{"compound": "triclinic Ca₄TiSn₃Si₄O₂₀", "space_group": "P-1, no. 2", "method": "r²SCAN", "remark": "without LO-TO splitting", "maximum zone-center phonon frequency (no LO-TO splitting) [cm-1]": 984}
{"compound": "tetragonal GaOF", "space_group": "P4₁2₁2, no. 92", "method": "r²SCAN", "remark": "without LO-TO splitting", "maximum zone-center phonon frequency (no LO-TO splitting) [cm-1]": 785}
{"compound": "Gd2W4O15", "space_group": "P21/c", "method": "r²SCAN", "remark": "without LO-TO splitting", "maximum zone-center phonon frequency (no LO-TO splitting) [cm-1]": 1009}
{"compound": "orthorhombic NaLuCl₄", "space_group": "Pbcn, no. 60", "method": "r²SCAN+rVV10", "remark": "without LO-TO splitting", "maximum zone-center phonon frequency (no LO-TO splitting) [cm-1]": 301}
{"compound": "Pd3In7", "space_group": "Im-3m", "method": "r²SCAN", "remark": "without LO-TO splitting", "maximum zone-center phonon frequency (no LO-TO splitting) [cm-1]": 191}
{"compound": "orthorhombic Cs₅Nb₂S₄Br₉", "space_group": "Immm, no. 71", "method": "r²SCAN+rVV10", "remark": "without LO-TO splitting", "maximum zone-center phonon frequency (no LO-TO splitting) [cm-1]": 589}
{"compound": "BiGeF5", "space_group": "P1", "method": "r²SCAN", "remark": "without LO-TO splitting", "maximum zone-center phonon frequency (no LO-TO splitting) [cm-1]": 531}
{"compound": "orthorhombic MgSiN2", "space_group": "Pna21", "method": "r²SCAN", "remark": "without LO-TO splitting", "maximum zone-center phonon frequency (no LO-TO splitting) [cm-1]": 968, "experiment": "highest zone-centre phonon = 1026 cm⁻¹ (wurtzite-derived orthorhombic, powder, Raman)"}
{"compound": "trigonal Ba₆N₃HCl₂", "space_group": "P-3m1, no. 164", "method": "r²SCAN+rVV10", "remark": "without LO-TO splitting", "maximum zone-center phonon frequency (no LO-TO splitting) [cm-1]": 770}
{"compound": "MgAl2S4", "space_group": "R-3m", "method": "r²SCAN+rVV10", "remark": "without LO-TO splitting", "maximum zone-center phonon frequency (no LO-TO splitting) [cm-1]": 597}
{"compound": "Ba2IrO4", "space_group": "I4/mmm", "method": "r²SCAN", "remark": "has imaginary modes; without LO-TO splitting", "maximum zone-center phonon frequency (no LO-TO splitting) [cm-1]": 549}
{"compound": "tetragonal Zr₂Cu", "method": "r²SCAN", "remark": "without LO-TO splitting", "maximum zone-center phonon frequency (no LO-TO splitting) [cm-1]": 214}
{"compound": "trigonal BaCa(SO₄)₂", "space_group": "P-3m1, no. 164", "method": "r²SCAN", "remark": "has imaginary modes; without LO-TO splitting", "maximum zone-center phonon frequency (no LO-TO splitting) [cm-1]": 1189}
{"compound": "monoclinic Ca₂YMoO₆", "space_group": "P2₁/c, no. 14", "method": "r²SCAN+U", "remark": "without LO-TO splitting", "maximum zone-center phonon frequency (no LO-TO splitting) [cm-1]": 766}
{"compound": "B82-Zr2Al", "space_group": "P63/mmc", "method": "r²SCAN", "remark": "without LO-TO splitting", "maximum zone-center phonon frequency (no LO-TO splitting) [cm-1]": 302}
{"compound": "rhombohedral LaCr₄Se₈", "space_group": "R-3m, no. 166", "method": "r²SCAN", "remark": "without LO-TO splitting", "maximum zone-center phonon frequency (no LO-TO splitting) [cm-1]": 268}
{"compound": "isokite (CaMg(PO₄)F)", "method": "r²SCAN", "remark": "without LO-TO splitting", "maximum zone-center phonon frequency (no LO-TO splitting) [cm-1]": 1067}
{"compound": "tetragonal KAg₂AsO₄", "space_group": "I-42m, no. 121", "method": "r²SCAN", "remark": "has imaginary modes; without LO-TO splitting", "maximum zone-center phonon frequency (no LO-TO splitting) [cm-1]": 772}
{"compound": "tetragonal MnTiMoO₆", "space_group": "P4₂nm, no. 102", "method": "r²SCAN+U", "remark": "has imaginary modes; without LO-TO splitting", "maximum zone-center phonon frequency (no LO-TO splitting) [cm-1]": 805}
{"compound": "rhombohedral SrCaF₂", "space_group": "R-3m, no. 166", "method": "r²SCAN", "remark": "without LO-TO splitting", "maximum zone-center phonon frequency (no LO-TO splitting) [cm-1]": 317}
{"compound": "tetragonal Ca₄GeS₅", "space_group": "I4, no. 79", "method": "r²SCAN", "remark": "without LO-TO splitting", "maximum zone-center phonon frequency (no LO-TO splitting) [cm-1]": 258}
{"compound": "monoclinic Bi₇O₅F₁₁", "space_group": "C2, no. 5", "method": "r²SCAN", "remark": "without LO-TO splitting", "maximum zone-center phonon frequency (no LO-TO splitting) [cm-1]": 595, "experiment": "highest zone-centre phonon = 595 cm⁻¹ (Raman spectroscopy)"}
{"compound": "LaAgZnF6", "space_group": "P42nm", "method": "r²SCAN", "remark": "has imaginary modes; without LO-TO splitting", "maximum zone-center phonon frequency (no LO-TO splitting) [cm-1]": 498}
{"compound": "SrCa2ZnF8", "space_group": "P2/m", "method": "r²SCAN", "remark": "without LO-TO splitting", "maximum zone-center phonon frequency (no LO-TO splitting) [cm-1]": 419}